DFT results

crystal	space group	case	functional	remark	result	expt.
BaIrF<sub>6</sub>	R-3m, #166	-	AM05+SOC	-	maximum local spin moment 0.215 Bohr magnetons; maximum absolute m<sub>orb</sub> over all atomic sites 0.418 Bohr magnetons	-
MoSSe	P2<sub>1</sub>/m, #11	lattice parameters set to SnSSe values	HSE06 hybrid DFT	-	maximum local spin moment 1.789 Bohr magnetons	-
hexagonal Gd2O2S	P-3m1	-	r2SCAN meta-GGA	-	maximum local spin moment 6.923 Bohr magnetons	ordered moment = 6.78 μB (powder, for Gd, 1.8 K, magnetisation plateau above 12 T)
CsGdS<sub>2</sub>	P6<sub>3</sub>/mmc, #194	-	r2SCAN meta-GGA	-	maximum local spin moment 6.973 Bohr magnetons	-
monoclinic NiWO<sub>4</sub>	-	biaxially strained by +1.5% in the (010) plane	DFT (PBEsol)	not the ground state	maximum local spin moment 1.535 Bohr magnetons; energy difference ΔE with respect to the unstrained lattice 4.064 meV atom⁻¹; mean in-plane normal stress in the tension-positive convention 4.117 GPa	NiWO4 (P2/c): ordered moment = 2.25 μB (for Ni, by neutron diffraction, on a single crystal)
Cs<sub>2</sub>PuBr<sub>5</sub>Cl	Cm, #8	-	HSE06+SOC	-	maximum local spin moment 3.705 Bohr magnetons; maximum absolute m<sub>orb</sub> over all atomic sites 4.126 Bohr magnetons	-
Zn<sub>2</sub>MnI<sub>6</sub>	P-31m, #162	-	DFT-LDA	-	maximum local spin moment 4.245 Bohr magnetons	-
FeGa<sub>2</sub>Se<sub>4</sub>	I-4, #82	-	r2SCAN meta-GGA	-	maximum local spin moment 3.353 Bohr magnetons	-
Cs2MoF5	P4/mmm	+1.5% biaxial strain in the (001) plane	r2SCAN+SOC	not the ground state	maximum local spin moment 2.563 Bohr magnetons; maximum absolute m<sub>orb</sub> over all atomic sites 0.060 Bohr magnetons	-
LaMnSbO<sub>6</sub>	P312, #149	-	PBEsol+U	-	maximum local spin moment 3.132 Bohr magnetons	-
MnSnN<sub>2</sub>	I-42d, #122	-	HSE06 hybrid DFT	not the ground state	maximum local spin moment 4.281 Bohr magnetons	-
GdVO<sub>4</sub>	P2/c, #13	lattice parameters set to GdTaO<sub>4</sub> values	PBEsol+SOC	-	maximum local spin moment 6.741 Bohr magnetons; maximum absolute m<sub>orb</sub> over all atomic sites 0.017 Bohr magnetons	-